First-principles data

Zn5MgS5Se (Pm, No. 6), neutral sulfur vacancy (site 2 of 5), supercell size: 24 atoms, reference: pure elements
functional: DFT (LDA)
formation energy: 4.17 eV

CuNiSr2(11-20) surface (R3m, No. 160), film 6.2 angstroms in thickness
functional: DFT-PBEsol
density of states N(E) averaged over approximately EF ± 0.2 eV: 0.799 states/eV per atom

Sn3Rh2RuU3 (P-6, No. 174)
functional: DFT (LDA)
remark: doubtful: it includes the strain energy of another functional's geometry
energy relative to the composition-weighted average of URuSn and URhSn in their P31m forms: -9.834 meV per atom

Ag2CdI4 (I-42m), (101) surface, 5.7 Å film
functional: HISS
calculated Eg^dir: 4.043 eV

Mg4La2NdAg4 (Immm)
functional: PET-OMat-S (machine-learned potential)
atomic volume: 25.0 Å3/atom

GaInCl6, two-dimensional structure
functional: GW (G₀W₀@PBEsol)
calculated energy band gap: 7.00 eV

Pd7Fe (Fm-3m, No. 225), neutral palladium vacancy (next to 12 Pd), 32-atom cell, Fe-rich growth conditions
functional: SevenNet-l3i5 (machine-learned potential)
formation energy: 0.86 eV

Al3Co(100) surface (P42/mnm, No. 136), film 12.4 angstroms in thickness
functional: DFT-HSE06
density of states N(E) averaged over approximately EF ± 0.2 eV: 0.336 states/eV per atom

Al4CoY2Ge2, (001)-oriented slab, ~10 Å thick, indexed on the ordered crystal's axes, outermost Y replaced by La
functional: BEEF-vdW
work function: 2.77 eV

B2NAs (C2, No. 5), two-dimensional structure, layer count 1
functional: DFT (LDA)
IP: 5.38 eV

Al3GaInP5 (Imm2, No. 44)
functional: DFT-PBEsol
speed of sound (longitudinal, polycrystalline): 6.538 km s⁻¹
isotropic aggregate VS: 3.638 km s⁻¹
θD from elastic constants: 435.2 K

Pd8Si2P (C2/m, No. 12)
functional: DFT-PBEsol
remark: without LO-TO splitting
ω_max(Γ): 385 cm-1

Cr2TeO6, (001) film, about 9 Å thick
functional: PBEsol+SOC
magnetic moment: 0.44 Bohr magnetons per atom

Al2Ga3P5(100) surface (C2, No. 5), film 17.2 angstroms in thickness
functional: DFT-PBEsol
IP: 5.02 eV

MnNaRb2F6 (I4/mmm, No. 139)
functional: DFT-r2SCAN
largest local magnetic moment (spin contribution): 3.435 μB

FeCl3 (P1)
functional: rVV10
largest local magnetic moment (spin contribution): 3.566 μB
experiment: FeCl3 (R-3): ordered moment 4.3 μB (for Fe, 4.2 K, neutron diffraction)

Al3Pt2Sr2 (C2/m, No. 12)
functional: DFT-HSE06
density of states N(E) averaged over approximately EF ± 0.4 eV: 0.327 states/eV per atom
G_VRH: 41.27 GPa
polycrystalline Young's modulus (Hill): 104.0 GPa
Poisson's ratio νH in the Hill approximation: 0.260
speed of sound (longitudinal, polycrystalline): 4.301 km s⁻¹
isotropic aggregate VS: 2.448 km s⁻¹

Hf4TiCrC4 (C2/m)
functional: r2SCAN+SOC
density of states N(E) averaged over approximately EF ± 0.4 eV: 0.554 states/eV per atom

CuAuK4AsP (Cm, No. 8)
functional: DFT-HSE06
formation energy from the elements: -0.48 eV per atom

Hg2Zn6S6TeSe (Imm2, No. 44)
functional: PET-OMAD-S (machine-learned potential)
G_VRH: 25.06 GPa
polycrystalline Young's modulus (Hill): 66.64 GPa
highest Γ-point phonon frequency of the simulation cell: 314.3 cm-1
energy relative to the composition-weighted average of Zn3HgS3Se and Zn3HgS3Te in their Amm2 forms: 1.814 meV per atom
Poisson's ratio νH in the Hill approximation: 0.330
speed of sound (longitudinal, polycrystalline): 4.194 km s⁻¹

Ga3In2P4As(010) surface (Cm, No. 8), film 4.0 angstroms in thickness
functional: HISS+SOC
conduction band minimum below the vacuum level: 3.41 eV

ZnCdMg2O4(010) surface (Cm, No. 8), film 8.3 angstroms in thickness
functional: DFT-PBEsol
IP: 5.69 eV

InTaO4 (I41md)
functional: DFT-PBEsol
remark: doubtful: two programs disagree under PBEsol
extinction coefficient k at 193 nm: 1.254

D022 HfGa3 (I4/mmm), In substituting for Ga (site 2 of 2), 1 in 27
functional: DFT-PBEsol
energy of substitution: 0.51 eV

Ga6Y2La (P-31m, No. 162), neutral antisite lanthanum on the yttrium sublattice, supercell size: 27 atoms, reference: pure elements
functional: DFT-r2SCAN
formation energy: -0.04 eV

Mo2Sb3 (C2/m, No. 12)
functional: r2SCAN-L
remark: doubtful: it includes the strain energy of another functional's geometry
formation energy from the elements: 0.02 eV per atom

Bi2Au3KRb2 (R-3m, No. 166), tellurium substitutional on bismuth, 1 in every 8 substituted
functional: r2SCAN+rVV10
remark: doubtful
total spin magnetic moment of the cell: 0.000 μB
largest local magnetic moment (spin contribution): 0.000 μB

scheelite-type YVO4 (I41/a), (101) surface, 9.1 Å film
functional: AM05
conduction band minimum below the vacuum level: 2.66 eV

Zr8AlIn3 (Imm2)
functional: r2SCAN+SOC
density of states N(E) averaged over approximately EF ± 0.4 eV: 0.920 states/eV per atom

W2Ta5CN6 (P3m1, No. 156)
functional: vdW-DF3-opt2
density of states N(E) averaged over approximately EF ± 0.4 eV: 0.305 states/eV per atom

γ-anhydrous calcium sulfate (P6422, No. 181), tantalum substitutional on sulfur, 1 in every 6 substituted
functional: DFT-r2SCAN
calculated largest gap near EF: 5.729 eV
calculated energy gap between occupied and unoccupied states: 0.000 eV

Cu3Ni(110) surface (P4/mmm, No. 123), film 3.5 angstroms in thickness
functional: DFT (LDA)
remark: doubtful: it includes the strain energy of another functional's geometry
surface energy per unit area: 2.21 J/m^2